{"compound": "L10 AuCu", "method": "DFT-PBEsol", "lattice constant a [Å]": 2.840, "lattice constant c [Å]": 3.523, "density [g/cm³]": 15.22, "mean distance to the nearest neighbour [Å]": 2.672, "shortest distance between two atoms [Å]": 2.672, "observed": "a = 2.8, c = 3.67 Å (X-ray diffraction); AuCu (tetra-auricupride, P4/mmm): density = 15.03 g/cm³"}
{"compound": "FeB-type TiB", "method": "DFT-PBE", "lattice constant a [Å]": 6.114, "lattice constant b [Å]": 3.053, "lattice constant c [Å]": 4.567, "density [g/cm³]": 4.572, "mean distance to the nearest neighbour [Å]": 2.082, "shortest distance between two atoms [Å]": 1.811, "observed": "a = 6.14, c = 4.57 Å (polycrystal, Debye-Scherrer X-ray powder diffraction, on the paper's own axes), density = 4.5 g/cm³"}
{"compound": "monoclinic ordered Sc0.25Ga0.25Al0.5N", "space_group": "Pm", "system": "O substitutional on N (O_N) (next to 1 Al, 2 Ga and 1 Sc), under +1.6% of biaxial strain in the (001) plane ({10-10} on the underlying hexagonal axes), 25% O", "method": "DFT-PBE", "lattice constant a [Å]": 5.284, "lattice constant b [Å]": 3.296, "lattice constant c [Å]": 5.542, "mean distance from the doped site to its 4 nearest neighbours [Å]": 2.012, "change in volume per atom [%]": -0.431}
{"compound": "monoclinic ordered TiS0.25Se1.75", "space_group": "Pm", "system": "P substitutional on Se (P_Se) (site 7 of 7), 1 in 28", "method": "PBE+D3(BJ)", "lattice constant a [Å]": 5.976, "lattice constant b [Å]": 3.446, "lattice constant c [Å]": 12.17, "mean distance from the doped site to its 3 nearest neighbours [Å]": 2.411, "change in volume per atom [%]": 0.501}
{"compound": "Pd2Ni2AuIn5", "space_group": "Pm", "method": "DFT-PBEsol", "lattice constant a [Å]": 5.381, "lattice constant b [Å]": 4.392, "lattice constant c [Å]": 7.705, "β of the conventional cell [°]": 90.13}
{"compound": "Nb", "space_group": "Im-3m", "method": "DFT-PBE", "lattice constant a [Å]": 3.308, "observed": "a = 3.304 Å (bcc)"}
{"compound": "trigonal ordered Sn0.25Si0.75C", "space_group": "P3m1", "system": "Sc substitutional on Sn (Sc_Sn), under +1.5% of biaxial strain in the (0001) plane (on the ordered crystal's own axes), 1 in 4", "method": "DFT-PBE", "lattice constant a [Å]": 3.265, "lattice constant c [Å]": 10.66, "mean distance from the doped site to its 4 nearest neighbours [Å]": 2.154, "change in volume per atom [%]": 0.680}
{"compound": "monoclinic ordered W0.5Mo0.5O2", "space_group": "Cm", "method": "PBE+D3(BJ)", "lattice constant a [Å]": 10.09, "lattice constant b [Å]": 2.824, "lattice constant c [Å]": 4.892, "density [g/cm³]": 8.296, "mean distance to the nearest neighbour [Å]": 2.035, "β of the conventional cell [°]": 99.31}